compound  space group  case  functional  remark  result  experiment
AsVO4  Cmcm  -  DFT-LDA  -  heat of formation -1.8 eV per atom  -
AgTlTe  Pnma  (010) surface, 9.9 Å film  DFT (PBE)  -  avg. NN distance r_NN 2.908 angstrom; separation of the film's two opposite outermost atomic planes 7.904 angstrom; min. internuclear distance 2.660 angstrom  -
cubic ordered Ta₀.₅Nb₀.₅Co₂  No. 216  Mo_Nb defect, 1 out of 4  DFT (PBEsol)  -  DOS near E_F (about ±0.4 eV) 1.489 states/eV per atom; spin polarization around the Fermi energy -3.74 %  -
anhydrite II (CaSO₄)  -  (100) slab, slab thickness = 10.5 Å  r2SCAN meta-GGA  -  CBM depth below vacuum 1.3 eV  -
monoclinic ordered Ge₀.₅Si₂.₅N₄  No. 6  neutral v_N defect (site 5 of 8), simulation box of 28 atoms  PW91  doubtful  cell spin magnetic moment 0.500 μB; maximum atom-resolved spin moment 0.137 μB  -
CuPt-ordered Ga₀.₅Al₀.₅As  -  (112̄0) slab, slab thickness = 10.0 Å  PBE+D3(BJ)  doubtful: it includes the strain energy of another functional's geometry  E_surf 0.9 J m⁻²  -
cubic IrSi₂  No. 225  -  r2SCAN meta-GGA  -  DOS near E_F (about ±0.4 eV) 0.354 states/eV per atom  -
VAl3O6  R3  -  PBEsol+U  -  maximum atom-resolved spin moment 1.883 μB  -
In  -  film, in (110) orientation,, ≈13 Å thick, In → Ag substitution at the outermost In sites  r2SCAN meta-GGA  -  work function Φ 4.1 eV  -
YSc2In2N5  Cm  -  PBE0  -  calculated largest energy gap near the Fermi level 3.033 eV; calculated HOMO-LUMO energy gap ΔE_HL 3.033 eV  -
β-Mn₂V₂O₇  -  -  DFT (PBE)  -  cell volume per atom 13 Å³/atom  volume = 12.85 Å³/atom (diffraction)
spinel Y₂ZnS₄  -  -  rev-vdW-DF2  -  cell volume per atom 23 Å³/atom  -
orthorhombic NbTi  No. 65  (100) slab, slab thickness = 4.8 Å  rev-vdW-DF2  -  DOS near E_F (about ±0.2 eV) 1.501 states/eV per atom  -
vacancy-ordered double perovskite Cs₂PtI₆  -  -  r2SCAN meta-GGA  -  calculated density 5.245 g cm⁻³; avg. NN distance r_NN 3.010 angstrom; lattice parameter a 11.57 angstrom; mean interatomic distance between cesium and its 12 nearest neighbouring atoms 4.094 angstrom  a = 11.158 Å (diffraction)
tetragonal Bi₂O₂Se  No. 139  (100) slab, slab thickness = 3.9 Å  r2SCAN meta-GGA  -  E_vac − E_VBM 5.1 eV  Bi2O2Se (I4/mmm): ionisation energy = 5.1 eV (n-type, valence band level)
rhombohedral In₂NP  No. 160  neutral v_In defect (next to 3 N and 1 P), simulation box of 28 atoms  DFT (PBE)  -  DOS near E_F (about ±0.4 eV) 0.340 states/eV per atom  -
SnBiSbTe4  R3m  sheet, 2 layers  LAK  -  calculated band gap E_g 0.6 eV  -
SrSiN2  P21/c  neutral Sr vacancy, 32-atom cell, from the pure elements  DFT (PBEsol)  -  energy of formation 5.7 eV  -
alpha-Sr₂VO₄  -  (001) slab, slab thickness = 18.8 Å  DFT (PBE)  doubtful: it includes the strain energy of another functional's geometry  E_surf 0.6 J m⁻²  -
spinel Fe₂GaO₄  -  -  PET-OMat-S (machine-learned potential)  -  cell volume per atom 11 Å³/atom  -
trigonal Zr₃CN₂  No. 164  Ta_Zr defect (next to 6 N), x_Ta = 16.7%  DFT (PBEsol)  doubtful: differences from other cells or methods may come from unequal k-meshes, smearings or other settings  DOS near E_F (about ±0.4 eV) 0.303 states/eV per atom  -
trigonal Ga₂NAs  No. 156  (112̄0) slab, slab thickness = 5.4 Å  DFT (PBE)  -  avg. NN distance r_NN 2.058 angstrom; separation of the film's two opposite outermost atomic planes 4.578 angstrom; min. internuclear distance 1.883 angstrom  -
orthorhombic ordered Si₁.₅Ge₀.₅C  No. 44  (100) slab, slab thickness = 4.8 Å  DFT (PBEsol)  -  avg. NN distance r_NN 1.942 angstrom; separation of the film's two opposite outermost atomic planes 4.485 angstrom; min. internuclear distance 1.804 angstrom  -
cubic YAuCu₄  No. 216  neutral Y_Cu defect, simulation box of 24 atoms  DFT (PBE)  -  avg. 1NN radial relaxation around the defect (+ outward, − inward) 0.108 angstrom; maximum host-atom displacement Δr_max 0.143 angstrom  -
ferroelectric LiNbO3  R3c  (11-20) surface, 7.7 Å film  r2SCAN meta-GGA  -  avg. NN distance r_NN 1.873 angstrom; separation of the film's two opposite outermost atomic planes 7.943 angstrom; min. internuclear distance 1.754 angstrom  -
NaCl-type SnSe  -  Ag_Sn defect, 1 out of 16  r2SCAN meta-GGA  doubtful: it includes the strain energy of another functional's geometry  energy of substitution 0.4 eV  -
Sb4Se2STe3  Cm  -  PET-OMat-S (machine-learned potential)  -  maximum phonon frequency at Γ (simulation cell) 222.4 cm^-1  -
cubic CuAu₇  No. 225  Ni_Au defect (next to 12 Au), x_Ni = 14.3%  DFT-LDA  -  DOS near E_F (about ±0.4 eV) 0.446 states/eV per atom  -
GaAl3As4  P1  Si substituting for Ga, 1 in 4  MACE-MPA-0 (machine-learned potential)  -  energy of substitution 0.7 eV  -
tetragonal CeSnO₄  No. 141  -  DFT (PBE)  -  heat of formation -2.3 eV per atom  -
trigonal ordered Ta₀.₇₅Nb₀.₂₅Cr₂  No. 156  -  MACE-MPA-0 (machine-learned potential)  -  transverse acoustic velocity v_T in polycrystalline form 2.696 km s⁻¹; Debye temperature from elastic constants 374.1 K  -
monoclinic Fe₉CoPt₂  No. 10  neutral Pt_Fe defect (site 3 of 6), supercell size: 24 atoms, reference: pure elements  r2SCAN meta-GGA  -  energy of formation -0.1 eV  -